{"compound": "GeSi5C6", "space_group": "P3m1", "method": "PET-MAD-S 1.6 (machine-learned potential)", "atomic volume [Å^3/atom]": 11}
{"compound": "AlSb", "space_group": "F-43m", "system": "-1.5% equibiaxial strain in (110)", "method": "PET-MAD-S 1.6 (machine-learned potential)", "strain-induced change in total energy [meV atom⁻¹]": 4.231, "⟨σ∥⟩ (tension positive) [GPa]": -1.560}
{"compound": "NbW", "space_group": "Pm-3m", "method": "DFT-PBE", "density ρ [g cm⁻³]": 13.54, "mean nearest-neighbor separation [angstrom]": 2.804}
{"compound": "NaLaHf2O6", "space_group": "I-42m", "system": "+1% biaxial strain in the (110) plane", "method": "SevenNet-0 (machine-learned potential)", "strain-induced change in total energy [meV atom⁻¹]": 2.892, "⟨σ∥⟩ (tension positive) [GPa]": 3.382}
{"compound": "In2Ga3P2As3", "space_group": "Imm2", "system": "uniaxially strained by -3% along [001]", "method": "CHGNet 0.3.0 (machine-learned potential)", "strain-induced change in total energy [meV atom⁻¹]": 1.463, "σ (uniaxial, tension positive) [GPa]": -0.607}
{"compound": "W2N", "space_group": "P-31m", "system": "on the lattice of Ta2N", "method": "PW91", "remark": "doubtful", "D(E) averaged from about 0.2 eV below to about 0.2 eV above EF [states/eV per atom]": 0.565}
{"compound": "CaTe", "space_group": "P63/mmc", "method": "PET-OMAD-S (machine-learned potential)", "atomic volume [Å^3/atom]": 39, "experiment": "CaTe (Fm-3m): volume = 31.93 Å³/atom (diffraction)"}
{"compound": "OsSi", "space_group": "Pm-3m", "method": "DFT-PBE", "density ρ [g cm⁻³]": 13.96, "mean nearest-neighbor separation [angstrom]": 2.564, "lattice constant a [angstrom]": 2.961, "mean Os-site bond distance (CN = 8) [angstrom]": 2.564, "experiment": "density = 13.98 g/cm³ (CsCl type), a = 2.963 Å (CsCl type)"}
{"compound": "Mg6AuCu", "space_group": "P4/mmm", "method": "DFT-PBEsol", "lattice constant a [angstrom]": 4.163, "unit-cell parameter c [angstrom]": 8.548, "density ρ [g cm⁻³]": 4.555, "mean nearest-neighbor separation [angstrom]": 2.944}
{"compound": "Ge15Si", "space_group": "Pm", "system": "P = 2 GPa", "method": "DFT-PBEsol", "remark": "doubtful: the gap is so narrow that the bands may be crossed or inverted", "calculated lowest direct bandgap [eV]": 0.055}
{"compound": "HfZrO4", "space_group": "Pc", "system": "-1.5% equibiaxial strain in (001)", "method": "WC", "mh* (harmonic average over directions) [m0]": 2.021}
{"compound": "Mo", "space_group": "Im-3m", "system": "+0.75% biaxial strain in the (001) plane", "method": "PET-OMat-S (machine-learned potential)", "atomic volume [Å^3/atom]": 16, "experiment": "unstrained Mo (Im-3m): volume = 15.58 Å³/atom (diffraction)"}
{"compound": "Zr3TaC4", "space_group": "Pm-3m", "method": "PET-OMat-S (machine-learned potential)", "bulk modulus B0 [GPa]": 239}
{"compound": "2H-WSe2", "system": "+1% equibiaxial strain in (0001)", "method": "r²SCAN+rVV10", "calculated lowest direct bandgap [eV]": 1.490, "experiment": "unstrained WSe2 (P63/mmc): smallest direct gap = 1.69 eV (0 K, reflectance of the A exciton)"}
{"compound": "Cs2BaPbCl6", "space_group": "P4/mmm", "method": "MACE-MPA-0+D3(BJ) (machine-learned potential)", "bulk modulus B0 [GPa]": 21}
{"compound": "PdVGeSi", "space_group": "Pm", "method": "DFT-r2SCAN", "formation enthalpy [eV atom⁻¹]": -0.3}